First-principles data

* Zn3As2 (P42/nmc): r2SCAN+D4 atomic volume 20.0 Å^3/atom; vs experiment: volume = 20.33 Å³/atom (diffraction)
* uvarovite garnet Ca3Cr2Si3O12: PBEsol, at 300 K with vibrations, on the crystal relaxed again in that atomic volume 10.8 Å^3/atom; vs experiment: volume = 10.79 Å³/atom (diffraction)
* 2H-SnS2 (P-3m1), on the r2SCAN+rVV10 structure: r2SCAN with spin-orbit coupling, by independent particles and with the shift to HSE06's gap, where absorption reaches 1 per μm (remark: by direct transitions alone, 0.43 eV above the indirect gap) calculated optical band gap 2.75 eV; vs experiment: band gap = 2.34 eV (indirect absorption edge at 5-300 K)
* ZrCl4 (P2/c): BLYP (remark: it relaxed far from the starting structure) a-axis lattice constant 10.786 angstrom, unit cell dimension b 12.689 angstrom, length of lattice vector c 6.500 angstrom, lattice angle β 99.85 °; vs experiment: a = 6.361, b = 7.407, c = 6.256 Å (X-ray diffraction, on the paper's own axes)